DFT results

- TlTaF<sub>6</sub> in Fm-3m: HSE06 theoretical energy gap 6.2 eV
- Ti<sub>4</sub>Ga<sub>3</sub> in P6/mmm: PBEsol DOS near E<sub>F</sub> (about ±0.2 eV) 0.427 states/eV per atom, G<sub>Hill</sub> 103.0 GPa, aggregate Young's modulus Y (VRH) 244.7 GPa, single-crystal elastic constant C11 274.3 GPa, single-crystal elastic constant C12 54.24 GPa, single-crystal elastic constant C13 66.31 GPa
- ordered MgSe<sub>0.5</sub>Te<sub>0.5</sub> in P3m1, -1% biaxial strain in the (0001) plane: QSGW theoretical direct gap E<sub>g</sub>,dir 3.693 eV
- Fe<sub>2</sub>Pt in Fd-3m: optB86b-vdW atomic volume 13 A^3/atom
- La<sub>2</sub>LuAlO<sub>6</sub> in P2<sub>1</sub>/c: TASK hole eff. mass (directional harmonic avg.) 1.464 mₑ
- Mn<sub>2</sub>CoSn in F-43m, +2.4% uniaxial strain along [111], other dimensions held: PBEsol (remark: doubtful; without LO-TO splitting) ω<sub>max</sub>(Γ) 239 cm-1
- Co<sub>2</sub>SnGe<sub>2</sub> in P-3m1: BLYP atomic volume 17 A^3/atom
- half-Heusler NaCdAs: MACE-MPA-0 (machine-learned potential) heat of formation -0.4 eV per atom
- CsK2Al3Bi3H3 in R3: r2SCAN atomic volume 28 A^3/atom
- CsNa<sub>2</sub>Au<sub>3</sub>Bi<sub>2</sub> in R-3m: LAK (remark: doubtful: it relaxed to a cell whose proportions differ from the given one's by over 8%) heat of formation -0.4 eV per atom
- ordered Sn<sub>0.125</sub>Ge<sub>0.125</sub>Si<sub>0.75</sub> in Pmm2, at 2 GPa: HSE06 atomic volume 22 A^3/atom
- NaLiBF<sub>5</sub> in C2/c: PBEsol m<sub>e</sub>* 0.66 mₑ
- Pb<sub>6</sub>SSe<sub>5</sub> in C2/m, +0.5% biaxial strain in the (100) plane: HSE06 theoretical energy gap 0.8 eV
- ordered In<sub>0.5</sub>Al<sub>0.25</sub>Ga<sub>0.25</sub>S in C2: r2SCAN (remark: doubtful: this method may have relaxed the cell to another structure than the given one) theoretical direct gap E<sub>g</sub>,dir 2.018 eV
- V<sub>6</sub>CoPd in Pm-3: r2SCAN electron-phonon coupling strength λ 1.114, electron MFP at room temperature 1.718 nm
- GaAlS<sub>2</sub>Se in Cm: evGW@r2SCAN theoretical energy gap 3.8 eV
- ordered LiGaSe<sub>0.5</sub>S<sub>0.5</sub>Te in P1: HSE06 mass density 4.219 g/cm3, mean nearest-neighbor separation 2.433 Å, lattice constant a 6.022 Å, b-axis lattice constant 6.076 Å, c-axis length 6.902 Å, average distance from Se to its 4 nearest neighbors 2.496 Å
- anticotunnite dilithium oxide, -1% uniaxial strain along [010]: r2SCAN ε(0) 13; vs measured: Li2O (Fm-3m): static permittivity = 8.06 (by infrared reflectivity, on a single crystal)
- Al<sub>3</sub>PAs<sub>2</sub> in Imm2, -1.5% biaxial strain in the (001) plane: B3LYP theoretical energy gap 2.6 eV
- copper indium selenide in P-4m2, +1.5% biaxial strain in the (001) plane: r2SCAN (remark: without LO-TO splitting) ω<sub>max</sub>(Γ) 202 cm-1; vs measured: unstrained CuInSe2 (I-42d): highest zone-centre phonon = 212 cm⁻¹ (unpolarised far-infrared reflectivity)
- chromium tetraboride in Pnnm: r2SCAN DOS near E<sub>F</sub> (about ±0.4 eV) 0.108 states/eV per atom, G<sub>Hill</sub> 279.8 GPa, aggregate Young's modulus Y (VRH) 633.1 GPa, maximum phonon frequency at Γ (simulation cell) 953.1 cm-1, Poisson's ratio (Voigt–Reuss–Hill average) 0.132, polycrystalline P-wave velocity 12.35 km/s
- zircon-type scandium orthovanadate in I4<sub>1</sub>/amd: SCAN+rVV10 heat of formation -3.2 eV per atom
- Ti<sub>5</sub>AlC<sub>2</sub> in P-6m2: PET-OMAD-S (machine-learned potential) G<sub>Hill</sub> 78.40 GPa, aggregate Young's modulus Y (VRH) 195.1 GPa, single-crystal elastic constant C11 264.6 GPa, single-crystal elastic constant C12 80.60 GPa, single-crystal elastic constant C13 61.72 GPa, single-crystal elastic constant C33 215.3 GPa
- YPb<sub>2</sub> in Cmcm, -0.75% biaxial strain in the (100) plane: PBEsol atomic volume 27 A^3/atom; vs measured: unstrained YPb2 (Cmcm): volume = 27.77 Å³/atom (diffraction)
- c-boron monophosphide, +2% uniaxial strain along [110], other dimensions held: PBEsol ΔE vs. the undeformed cell 5.513 meV per atom, longitudinal stress in uniaxial tension (+) or compression (−) 7.565 GPa
- C15 NbCr<sub>2</sub> in Fd-3m, -1.6% uniaxial strain along [001]: LAK atomic volume 14 A^3/atom; vs measured: unstrained NbCr2 (Fd-3m): volume = 14.13 Å³/atom (diffraction)
- BiIn<sub>3</sub>S<sub>2</sub>Te<sub>4</sub> in R3m: r2SCAN+D3(BJ) frequency of the lowest Γ-point optical mode (negative values denote imaginary frequencies) -51.52 cm-1
- MoRh6Al in P4/mmm: PBEsol DOS near E<sub>F</sub> (about ±0.2 eV) 0.651 states/eV per atom, G<sub>Hill</sub> 147.8 GPa, aggregate Young's modulus Y (VRH) 375.8 GPa, single-crystal elastic constant C11 506.2 GPa, single-crystal elastic constant C12 107.2 GPa, single-crystal elastic constant C13 203.9 GPa
- Nb5Mo in P4/mmm: r2SCAN (remark: without LO-TO splitting) ω<sub>max</sub>(Γ) 236 cm-1
- Ca<sub>10</sub>CuAg in I4/mmm: BEEF-vdW DOS near E<sub>F</sub> (about ±0.4 eV) 1.077 states/eV per atom
- titanium orthosilicate in P2/c: PET-OMAD-S (machine-learned potential) G<sub>Hill</sub> 125.8 GPa, aggregate Young's modulus Y (VRH) 323.8 GPa, Poisson's ratio (Voigt–Reuss–Hill average) 0.288, polycrystalline P-wave velocity 9.839 km/s, polycrystalline transverse sound velocity 5.373 km/s, θ<sub>D</sub> from elastic constants 861.1 K
- Ru<sub>2</sub>Ni in P-3m1, +1.6% biaxial strain in the (0001) plane: TM (remark: doubtful) ΔE vs. the undeformed cell 11.74 meV per atom